Simulation summary

When chalcopyrite copper indium telluride (+3.6% [110]/[001] shear strain) is calculated with AK13, the calculated smallest valence-to-conduction band gap at the same k-point is 0.666 eV. In experiments on unstrained CuInTe2 (I-42d), the band gap is 1.0 eV.
We ran LDA on In$_2$YRbI$_6$ (#146) and found that its calculated smallest valence-to-conduction band gap at the same k-point is 2.389 eV.
We ran HSE06 on TlIn$_2$RbSe$_4$ (#187) ((10-10) plane strained biaxially by +2%) and found that its calculated smallest valence-to-conduction band gap at the same k-point is 1.711 eV.
When Al$_2$PbSi$_2$O$_8$ (#147) is calculated with LDA, the calculated smallest valence-to-conduction band gap at the same k-point is 4.205 eV.
When Ga$_3$InN$_4$ (#25) (at 16 GPa) is calculated with mBJ, the calculated smallest valence-to-conduction band gap at the same k-point is 2.312 eV. Measurements on In0.25Ga0.75N (alloy, wurtzite, P63mc) find a band gap of 2.71 eV (film, spectroscopic ellipsometry).
When Ge$_2$N$_2$O (#36) ((001) plane strained biaxially by +1.6%) is calculated with GLLB-SC, the calculated smallest valence-to-conduction band gap at the same k-point is 4.613 eV.
We ran HSE06 on SnS (P3m1) (+1.5% biaxial strain in the (0001) plane) and found that its calculated smallest valence-to-conduction band gap at the same k-point is 1.630 eV. Experiment gives unstrained SnS (orthorhombic alpha, Pnma) a smallest direct gap of 1.5 eV.
We ran HSE06+D3 on HOF (#19) (at 4 GPa) and found that its calculated smallest valence-to-conduction band gap at the same k-point is 6.443 eV.
We ran DD-RSH-CAM on ScInN2 (P3m1) (at 4 GPa) and found that its calculated smallest valence-to-conduction band gap at the same k-point is 2.690 eV.
When InGaAl2N4 (P-42m) (at 10 GPa) is calculated with HSE06, the calculated smallest valence-to-conduction band gap at the same k-point is 3.454 eV.
When wurtzite cadmium selenide ((10-10) plane strained biaxially by -1%) is calculated with r2SCAN0, the calculated smallest valence-to-conduction band gap at the same k-point is 2.491 eV. Experimentally, unstrained CdSe (P63mc) has a band gap of 1.74 eV (300 K).
When Al$_5$PSb$_4$ (#160) is calculated with HSE06, the calculated smallest valence-to-conduction band gap at the same k-point is 0.918 eV.
We ran HSE06 on Ga$_2$InScN$_4$ (#10) (uniaxially strained by +2% along [001]) and found that its calculated smallest valence-to-conduction band gap at the same k-point is 1.976 eV.
When orthorhombic CdSrBaP₂ (Cmc2₁) (on the lattice of BaSrZnP2) is calculated with PBE0, the calculated smallest valence-to-conduction band gap at the same k-point is 2.295 eV.
We ran M06-HF on lithium arsenide (#223) (in the unit cell of Li$_3$P) and found that its calculated smallest valence-to-conduction band gap at the same k-point is 5.684 eV.
When Sc$_3$Na$_2$KSe$_6$ (#8) is calculated with HISS+SOC, the calculated smallest valence-to-conduction band gap at the same k-point is 3.298 eV.